DFT results

PW91+SOC predicts that Al3P2Sb (I-4m2) (remark: doubtful) has a mean electron mass of 0.34 m_e.

GW (G0W0@LDA) predicts that rock-salt NaBr (Fm-3m) (+3% biaxial strain in the (111) plane) has a computed smallest direct gap of 6.350 eV. Experimentally, unstrained NaBr (NaCl structure, Fm-3m) has a band gap of 7.5 eV (approximate value).

GW (G0W0@PBE) gives rock-salt CaS (Fm-3m) (+2.4% biaxial strain in the (001) plane) a computed band gap of 4.1 eV. Measurements on unstrained CaS (Fm-3m) find a band gap of 4.41 eV.

revPBE predicts that antifluorite lithium oxide has a volume of 9 Å³/atom. Experiment gives it a volume of 8.26 Å³/atom (diffraction).

PBEsol predicts that ε-Ti2N (P42/mnm) has a phonon-limited resistivity at 300 K of 21 μΩ cm.

PBEsol predicts that InGaN2 (P3m1) (-1% biaxial strain in the (0001) plane) has an elastic constant C33 of 328.7 GPa, an elastic constant C44 of 58.17 GPa, an energy relative to the unstrained cell of 2.961 meV/atom, a mean in-plane stress, positive in tension of -3.117 GPa, a Poisson's ratio (Hill average) of 0.309 and a longitudinal speed of sound in a polycrystal of 6.228 km/s.

HSE06 predicts that anatase (titanium dioxide) has a computed smallest direct gap of 3.993 eV. In experiments on it, the smallest direct gap is 3.5 eV (anatase).

PET-OMat-S (machine-learned potential) gives NiCuSn (#156) an energy of formation of 0.2 eV/atom.

r2SCAN predicts that hexagonal close-packed yttrium has a resistivity times mean free path, ρλ (in the basal plane) of 16.36 10⁻¹⁶ Ω m² and a resistivity times mean free path, ρλ (along c) of 6.384 10⁻¹⁶ Ω m².

PBEsol predicts that silver bismuth sulfide (#166) has a volume of 21 Å³/atom. Experiment gives AgBiS2 (P-3m1) a volume of 22.79 Å³/atom (diffraction).

GW (G0W0@PBE) predicts that VFeSb (#216) has a computed smallest direct gap of 0.963 eV.

LDA predicts that rock-salt calcium telluride (#225) (at 6 GPa) has a volume of 27 Å³/atom. When CaTe (Fm-3m) at ambient pressure is measured, the volume is 31.93 Å³/atom (diffraction).

HSE06@PBE gives B1 strontium telluride (+2.4% biaxial strain in the (111) plane) a computed band gap of 2.3 eV. As measured, unstrained SrTe (Fm-3m) has a smallest direct gap of 3.6 eV (optical spectroscopy).

PET-OMAD-S (machine-learned potential) predicts that K2Li2TeS (#74) has a volume of 25 Å³/atom.

PBEsol gives WCu2Pt (P4/mmm) a volume of 14 Å³/atom.

LDA gives α-beryllium sulfate a volume of 11 Å³/atom. In experiments on it, the volume is 11.59 Å³/atom (diffraction).